Calculated properties

According to PET-OMat-S (machine-learned potential), EuMg2Ag in Cmcm has an atomic volume of 25.7 Å^3/atom.
At the PET-OMat-S (machine-learned potential) level, ordered Cd0.4Hg0.4Zn0.2Se in R3m, rhombohedral (+1.2% biaxial strain in the (10-10) plane) (remark: without LO-TO splitting) shows an ω_max(Γ) of 199 cm^-1.
According to DFT-r2SCAN, Al2Cu2Pt in Cm, monoclinic has an electron-phonon coupling constant λ of 0.326 and an electronic mean free path at room temperature of 11.91 nm.
At the DFT-PBEsol level, W2Mn3CoGa2 in I4mm shows a formation energy of -0.13 eV atom⁻¹.
At the MACE-MPA-0 (machine-learned potential) level, ordered ZnSn0.5Si0.5P2 in I-4, tetragonal shows a formation energy of -0.26 eV atom⁻¹.
In the lab, MoTe2 (P63/mmc) shows a volume of 24.96 Å³/atom (diffraction). According to r2SCAN+rVV10, α-MoTe2 has an atomic volume of 25.8 Å^3/atom.
According to DFT-PBEsol, BaSrLaRuO6 in R3 (remark: not the ground state) has an atomic volume of 14.9 Å^3/atom.
At the DFT-r2SCAN level, Cd3Ti4 in P6/mmm, hexagonal (on the lattice of Ti4In3) shows a mean density of states in a window of roughly ±0.2 eV centred on EF of 0.875 states/eV per atom, a spin polarization ratio near the Fermi energy of -7.26 % and a highest spin moment of any atom of 0.900 μ_B.
According to DFT-PBEsol, GaZnSbTe in R3m, rhombohedral has a directionally averaged hole effective mass (harmonic mean) of 0.092 m_0, a GH of 27.73 GPa, a VRH-averaged elastic modulus E of 70.32 GPa, a single-crystal elastic constant C11 of 92.98 GPa and a single-crystal elastic constant C12 of 32.02 GPa.
At the rVV10 level, Zr2HfS2Se4 in P3m1, trigonal shows a lowest ω_opt(Γ) (< 0 if imaginary) of 20.39 cm^-1.
At the optB88-vdW level, HgP2 in Pna21, orthorhombic shows a directionally averaged hole effective mass (harmonic mean) of 0.465 m_0.
At the PET-OMAD-S (machine-learned potential) level, RhV in Cmmm, orthorhombic shows a bulk modulus K of 240 GPa.
At the DFT (LDA) level, BeMgGeSiAs4 in I-4, tetragonal shows a directionally averaged hole effective mass (harmonic mean) of 0.189 m_0.
According to DFT-PBEsol, AlCuAg in Ama2, orthorhombic has a resistivity ρ at 300 K of 6.0 μΩ cm.
At the DFT-r2SCAN level, MoW2Nb2Ta in Cmmm, orthorhombic shows an atomic volume of 16.7 Å^3/atom.
At the DFT-PBEsol level, Ni2TiSi2 in I4/mmm, tetragonal (at 10 GPa) shows a lowest ω_opt(Γ) (< 0 if imaginary) of 187.2 cm^-1.
At the DFT-r2SCAN level, Ga2AlZn6V3 in C2/m, monoclinic shows a formation energy of -0.18 eV atom⁻¹.
According to PET-MAD-S 1.6 (machine-learned potential), ordered In0.4Al0.6P in Imm2, orthorhombic has a lowest ω_opt(Γ) (< 0 if imaginary) of 62.02 cm^-1, an isotropic average of the lattice thermal conductivity tensor at room temperature of 23.85 W/m-K and a directionally averaged lattice thermal conductivity at room temperature without isotope scattering of 23.90 W/m-K.
According to MACE-MPA-0+D3(BJ) (machine-learned potential), chalcopyrite AlCuTe2 (+3% biaxial strain in the (100) plane) (remark: without LO-TO splitting) has an ω_max(Γ) of 304 cm^-1.
According to DFT-r2SCAN, InScSe2 in R-3m, rhombohedral has a unit-cell parameter a of 3.924 Å, a cell parameter along the c axis of 22.95 Å, a crystallographic density Dx of 5.172 g/cc, a ⟨dNN⟩ of 2.854 Å and an average distance from Sc to its 6 nearest neighbors of 2.728 Å.
According to DFT-r2SCAN, ordered Mg0.8Hg0.2O in I4/m, tetragonal has an electron effective mass m* of 0.32 m_0.
According to DFT-HSE06, HfAuAl in P63/mmc has a theoretical energy band gap of 0.00 eV.
At the PET-OMAD-S (machine-learned potential) level, ordered AlP0.4As0.4Sb0.2 in R3m, rhombohedral (remark: without LO-TO splitting) shows an ω_max(Γ) of 423 cm^-1.
According to revTPSS, CsRb2KH4 in P4/mmm (-4.5% biaxial strain in the (001) plane) has an atomic volume of 25.8 Å^3/atom.